Calculated properties

CsGaO2 [No. 15] by r2SCAN meta-GGA → theoretical band gap 3.70 eV
Mg6Ga2Sn [No. 189] by r2SCAN meta-GGA → theoretical band gap 0.00 eV
YTa3S6 [No. 155] by HSE06 hybrid DFT → theoretical band gap 0.88 eV
RaTe3 [P-421m] by HSE06 hybrid DFT → theoretical band gap 1.60 eV
CsRbCu2Se2 [No. 11] by HSE06 hybrid DFT → theoretical band gap 2.58 eV
K2HfAs2O6 [No. 166] by an optimally tuned hybrid with spin-orbit coupling → theoretical band gap 5.77 eV
SrNdON [No. 123] by HSE06 hybrid DFT (remark: 4f levels left out) → theoretical band gap 1.08 eV
Cs2ZnGeCl6 [R3m] by GW (G0W0 from r2SCAN) → theoretical band gap 6.66 eV
Rb2Sr(TeO3)2 [No. 147] by r2SCAN meta-GGA → theoretical band gap 4.11 eV
RaTeI [C2/m] by HSE06 hybrid DFT → theoretical band gap 1.61 eV
Li2Ca2(CO3)3 [No. 155] by r2SCAN meta-GGA → theoretical band gap 5.51 eV
CaThSe2 [No. 141] by r2SCAN meta-GGA → theoretical band gap 0.00 eV
Ba3Hf3O6(BO3)2 [P-62m] by HSE06 hybrid DFT → theoretical band gap 5.30 eV
BiNiNbO5 [No. 6] by HSE06 hybrid DFT → theoretical band gap 2.82 eV
CdBr2 [P-3m1] by HSE06 hybrid DFT → theoretical band gap 4.07 eV; vs experiment: CdBr2 (R-3m): optical gap 4.96 eV (lowest exciton absorption band)
(N2O4)(Br2) [No. 2] by HSE06 hybrid DFT → theoretical band gap 3.09 eV
4H-PbI2 [P63mc] by an optimally tuned hybrid with spin-orbit coupling → theoretical band gap 2.61 eV; vs experiment: PbI2 (P63mc): band gap 2.49 eV (nanostructure, 27 nm, 4 K, band-edge exciton photoluminescence peak wavelength)
KNa2Sb [No. 225] by r2SCAN+rVV10 → theoretical band gap 1.49 eV; vs experiment: band gap 1.0 eV (cubic, p-type photocathode)
hexagonal Laves phase CaMg2 by r2SCAN meta-GGA → theoretical band gap 0.00 eV
NbAsBr [C2/m] by r2SCAN+D4 → theoretical band gap 0.00 eV
cadmium indium selenide [No. 10] by HSE06 hybrid DFT → theoretical band gap 0.00 eV; vs experiment: CdIn2Se4 (α, P-42m): band gap 1.61 eV (83 K, indirect, photoconductivity)
spinel zinc gallium oxide [No. 227] by r2SCAN meta-GGA → theoretical band gap 3.23 eV
Na2CdSe2 [No. 72] by HSE06 hybrid DFT → theoretical band gap 2.21 eV
BaMg4Si2 [No. 65] by r2SCAN+rVV10 → theoretical band gap 0.00 eV